rhombohedral ordered CuS$_{0.8}$Te$_{0.2}$ in R3m
functional: PBEsol
volume: 18 Å^3/atom

triclinic SnPtS$_2$SeTe in P1
functional: r²SCAN+D3(BJ)
volume: 24 Å^3/atom

PtS in P42/mmc
functional: PET-OMat-S (machine-learned potential)
volume: 19 Å^3/atom
experiment: volume = 18.36 Å³/atom (diffraction)

rhombohedral ordered GeS$_{0.2}$Te$_{0.8}$ in R3m
functional: HSE06
computed direct band gap: 1.549 eV